First-principles data

crystal; space group; theory; volume [Å3/atom]; lab value
Hg5I2O4; P-1, #2; r2SCAN+D4; 25.1; -
GeN3P; P2_1, #4; r²SCAN; 11.9; -
AuIO2Rb6; Fm-3m, #225; r²SCAN; 34.1; -
BBaF3O; Ama2, #40; r²SCAN; 12.9; BBaF3O (Pnma): volume = 14.17 Å³/atom (diffraction)